Calculated properties

HSE06 hybrid DFT predicts that Al$_{3}$N$_{4}$Sc in Amm2 (-2.4% [010] uniaxial strain, lateral dimensions fixed) has a calculated electronic band gap of 4.08 eV. HSE03 gives ZrAgGa5 in P4/mmm a calculated electronic band gap of 0.00 eV. PET-OMAD-S (machine-learned potential) gives Al$_{2}$GaInN$_{5}$Sc in Cm a bulk modulus K of 166 GPa. r2SCAN+D3(BJ) predicts that BeS in P-3m1 has a volume per atom of 15.6 A^3/atom. r2SCAN meta-GGA predicts that CsSnTeS2 in P1 has a unit cell dimension a of 7.181 Å, a b of 7.781 Å, a lattice constant c of 7.919 Å, a volumetric mass density of 3.954 g/cm³ and an average distance from each atom to its closest neighbor of 2.658 Å. optB88-vdW gives Lu$_{6}$O$_{12}$Ta in R$\bar{3}$ (remark: doubtful: the average over energy may be far from the value at the Fermi level itself, and can even change the other way) a density of states within about 0.4 eV of the Fermi energy of 0.523 states/eV per atom. HSE06 hybrid DFT predicts that LiGaSi2O6 in C222 has an enthalpy of formation of -2.66 eV per atom. HISS gives SeTe$_{2}$Zr$_{3}$ in R32 a bulk modulus K of 116 GPa. DFT (PBEsol) predicts that Ag$_{5}$Pd in P$\bar{6}$2m (constrained to the Ag$_{5}$In lattice) has a density of states within about 0.2 eV of the Fermi energy of 0.298 states/eV per atom. HSEsol predicts that MgSSeZn in R3m has a calculated E$_{g}$^dir of 2.609 eV. PBEsol+SOC predicts that BaGaPd in P4/nmm has a density of states within about 0.2 eV of the Fermi energy of 0.702 states/eV per atom. DFT (PBEsol) predicts that RhRuTa$_{2}$ in P4/mmm has a density of states within about 0.2 eV of the Fermi energy of 1.025 states/eV per atom, a polycrystalline shear modulus in the Voigt-Reuss-Hill approximation of 68.99 GPa, a polycrystalline Young's modulus (Hill) of 190.3 GPa, a C11 of 353.8 GPa, a C12 of 205.1 GPa and a C13 of 212.9 GPa. B3LYP+SOC gives MgHgTe2 in P-4m2 (+0.5% biaxial strain in the (001) plane) a volume per atom of 36.2 A^3/atom. PET-OMAD-S (machine-learned potential) predicts that Ca$_{2}$CuSi in Amm2 has a bulk modulus K of 46 GPa. r2SCAN+D4 gives MgBiO3 in R-3 a softest optical mode frequency at q = 0 (negative if unstable) of 96.32 cm-1, an average high-frequency dielectric constant of 5.952 and a mean long-wavelength refractive index of 2.440. HSE06 hybrid DFT predicts that zinc-blende boron phosphide ([110] axis strained uniaxially by +2%) has a calculated E$_{g}$^dir of 4.085 eV. In experiments on BP (F-43m), the smallest direct gap is 4.25 eV (film, photo- and electroreflectance). DFT (PBEsol) predicts that Ru$_{2}$SiZr in Fm$\bar{3}$m ([001] axis strained uniaxially by -1%) has a volume per atom of 14.4 A^3/atom. r2SCAN+rVV10 predicts that In$_{2}$O$_{6}$SnZn in R3 ([0001] axis strained uniaxially by +1.2%) has a volume per atom of 12.0 A^3/atom. HSE12 gives BaSrZn2Si2 in P-3m1 a bulk modulus K of 50 GPa. DFT (PBEsol) predicts that NaLiAu2Pb2Te4 in P2 (remark: doubtful) has an average high-frequency dielectric constant of 14.21 and a mean long-wavelength refractive index of 3.770. DFT-LDA predicts that AgCd$_{4}$LaMg in P4/mmm has a calculated electronic band gap of 0.00 eV. HSE06 hybrid DFT gives Al$_{8}$Cu$_{3}$Ni in Pm$\bar{3}$m (remark: without LO-TO splitting) a highest phonon wavenumber at q = 0 (without LO–TO splitting) of 327 cm-1. DFT (PBEsol) gives Ge$_{3}$La$_{2}$Ni$_{4}$Zn in P$\bar{4}$m2 (constrained to the La$_{2}$Rh$_{4}$ZnGe$_{3}$ lattice) a density of states within about 0.2 eV of the Fermi energy of 0.738 states/eV per atom. r2SCAN meta-GGA predicts that Ga7P3As3Sb in R3m (+1.2% uniaxial strain along [0001]) has an avg. transverse strain ε$_{T}$ of -0.203 %.